| Compound | Space group | Case | Functional | Remark | Theoretical band gap [eV] | lab value |
|---|---|---|---|---|---|---|
| AcFrPo₂ | R3̄m | - | HSE06 | - | 2.2 | - |
| Ni2IrO5 | P-1 | - | HSE06 | - | 0.8 | - |
| MoHf₃Mg | Pm3̄m | - | r2SCAN | - | 0.0 | - |
| CrFe₃C₂O₄F₁₂ | Cm | - | HSE06 | - | 3.8 | - |
| BiPb₂TlO₄ | P4mm | - | HSE06 | - | 1.8 | - |
| dry ice (CO₂) | - | - | HSE06 | - | 8.6 | - |
| HgTeS₃ | P2₁ | - | HSE06 | - | 2.4 | - |
| IrP₂O₅ | Cm | - | r2SCAN+rVV10 | - | 0.0 | - |
| MoLa₂O₆ | I4̄2m | - | HSE06 | - | 5.0 | band gap 3.65 eV (powder, absorption edge from reflection spectrum) |
| Zr₈K₁₅ClO₂₄ | P1 | start: r²SCAN | GW (G0W0 from r2SCAN) | - | 5.3 | - |
| Bi₂ZnZr | P2/m | - | r2SCAN+rVV10 | - | 0.0 | - |
| La2SiOSe4 | P21 | no spin | r2SCAN+rVV10 | - | 1.1 | - |
| Na4SnO4 | P-421c | - | r2SCAN | - | 2.7 | - |
| AuCa₄Sb₃ | Fdd2 | - | r2SCAN | - | 1.1 | - |
| W10O3N15 | P3m1 | - | HSE06 | - | 0.8 | - |
| VGd | P4/nmm | - | r2SCAN | - | 0.0 | - |
| TeO2 | P21/c | - | r2SCAN+D4 | without spin-orbit coupling | 0.0 | TeO2 (α, P41212): optical gap 3.75 eV |
| Fe₂SBr₂ | Cmcm | - | r2SCAN+rVV10 | - | 1.0 | - |
| Fe3Sb2 | R-3m | - | r2SCAN+rVV10 | - | 0.0 | - |
| V₂ZnCuO₆ | P1̄ | - | r2SCAN+U | - | 0.7 | - |
| In₂NiGeO₆ | R3 | - | r2SCAN+U | - | 2.1 | - |
| WLaO₅ | Cmcm | - | r2SCAN+rVV10 | - | 3.9 | - |
| TaSnLaO₆ | P2₁/c | - | r2SCAN | - | 4.4 | - |
| BaCuNbS4 | I-4 | - | HSE06 | - | 2.7 | - |
| MgB₂O₄ | Fdd2 | - | r2SCAN | - | 7.5 | - |
| Sr₆Ge | C2/m | - | r2SCAN | - | 0.0 | - |
| NbAlO₃ | P2/c | - | r2SCAN | - | 0.0 | - |
| BeMgSi | F4̄3m | - | HSE06 | - | 0.0 | - |
| CaCu3Ge4O12 | Im-3 | - | r2SCAN+U | - | 2.6 | - |
| Ti4BeN2 | Cmcm | - | r2SCAN | - | 0.0 | - |
| CaLiAs | Pnma | - | HSE06 | - | 1.8 | - |
| AuS | C2/m | treated as non-magnetic | r2SCAN+rVV10 | - | 0.0 | - |